DFT results

TPSS run on Al2GaAs3 (R3) finished: heat of formation = -0.4 eV atom⁻¹
DFT (r2SCAN) run on MgMoO4 (Cmcm) finished: K_0 = 66 GPa
hybrid DFT (HSE06) run on La2Lu3ZrGa4 (C222) finished: heat of formation = -0.5 eV atom⁻¹
DFT (r2SCAN) run on Ta3Ga3B (Imm2) finished: ρ = 12.39 g/cc, mean nearest-neighbour distance = 2.350 Å, lattice constant a = 3.431 Å, b-axis length = 3.725 Å, unit-cell parameter c = 16.00 Å, average bond length from B to its 2 closest atoms = 2.111 Å
PBEsol+DMFT run on tetragonal TiVGe (I4/mmm) finished: long-time d-shell moment in the paramagnet (maximum over sites) = 0.163 Bohr magnetons, largest instantaneous d-electron local moment = 1.851 Bohr magnetons, quasiparticle mass enhancement = 1.242
hybrid DFT (HSE06) run on monoclinic Pd5PtAg2 (P2/m) finished: density of states N(E) averaged over approximately E_F ± 0.2 eV = 0.787 states/eV per atom
DFT (r2SCAN) run on hexagonal K4Na2PAs (P-6m2) finished: volume = 31 A^3/atom
DFT-PBEsol run on InGaNSb (R3m) finished: density of states N(E) averaged over approximately E_F ± 0.2 eV = 0.374 states/eV per atom
hybrid DFT (HSE06) run on tetragonal Ga2AlP2As (I-4m2), at 4 GPa finished: computed energy gap = 2.1 eV
optB86b-vdW run on orthorhombic SrZn2GaGe (Imm2) finished: density of states N(E) averaged over approximately E_F ± 0.2 eV = 0.218 states/eV per atom
PET-MAD-S 1.6 (machine-learned potential) run on rhombohedral MgGeN2 (R3m) finished: heat of formation = -0.5 eV atom⁻¹
hybrid DFT (HSE06) run on monoclinic Cu4Ge2SeSTe4 (Cm) finished: computed energy gap = 0.0 eV
r2SCAN+rVV10 run on tetragonal CdAg2SnS4 (I-4) finished: heat of formation = -0.5 eV atom⁻¹; vs lab value: CdAg2SnS4 (phase not stated): formation enthalpy -383.3 kJ/mol (298 K)
DFT-PBEsol run on MgP2 (Pna21) finished: average electron effective mass = 0.49 m_0
DFT (r2SCAN) run on Hf2PtSe3STe2 (Cm) (remark: doubtful: it includes the strain energy of another functional's geometry) finished: heat of formation = -1.0 eV atom⁻¹
r2SCAN+rVV10 run on tetragonal TaNbCo6Al4 (I4/mmm) finished: volume = 12 A^3/atom
r2SCAN+rVV10 run on rhombohedral InSbGeSe4 (R3m) finished: volume = 25 A^3/atom
DFT (r2SCAN) run on trigonal ScAl2Si2 (P-3m1) finished: K_0 = 88 GPa
DFT-PBEsol run on chalcopyrite NaPN2 (I-42d) finished: volume = 11 A^3/atom; vs lab value: volume 10.78 Å³/atom (diffraction)
DFT (r2SCAN) run on orthorhombic CdZn3SeTe3 (Pmm2) finished: computed energy gap = 1.4 eV
TM run on hexagonal Hf3CN2 (P-62m) finished: density of states N(E) averaged over approximately E_F ± 0.2 eV = 0.694 states/eV per atom
PET-OMat-S (machine-learned potential) run on cubic VPd3Se4 (P-43m) (remark: without LO-TO splitting) finished: top zone-centre optical mode = 324 1/cm
optB88-vdW run on hexagonal IrB (P-6m2) finished: lowest ω_opt(Γ) (< 0 if imaginary) = 354.8 1/cm
HSE06+D3(BJ) run on uzonite (As4S5) finished: volume = 24 A^3/atom; vs lab value: volume 25.17 Å³/atom (diffraction)
hybrid DFT (HSE06) run on monoclinic TiY3N4 (Pm) finished: computed energy gap = 0.0 eV
rSCAN run on tetragonal CaRhSn3 (I4mm) finished: density of states N(E) averaged over approximately E_F ± 0.2 eV = 0.378 states/eV per atom
HSE03 run on Mo5Pt3 (Cmmm), on the lattice of Nb5Pt3 finished: density of states N(E) averaged over approximately E_F ± 0.2 eV = 0.800 states/eV per atom
rigid-ion Morse (force field) run on rhombohedral Sc2ZnGeO6 (R3) finished: lowest ω_opt(Γ) (< 0 if imaginary) = 141.4 1/cm
BLYP run on InAlB2SbP3 (Pmm2) (remark: doubtful: it includes the strain energy of another functional's geometry) finished: heat of formation = 0.0 eV atom⁻¹
r2SCAN+rVV10 run on tetragonal NaSr2AsO (P4/mmm) finished: volume = 22 A^3/atom
DFT (r2SCAN) run on hexagonal TiGaB (P-6m2), +1% biaxial strain in the (0001) plane, other dimensions held (remark: without LO-TO splitting) finished: top zone-centre optical mode = 609 1/cm
AK13 run on tetragonal KLiO (I4/mmm) finished: average electron effective mass = 1.12 m_0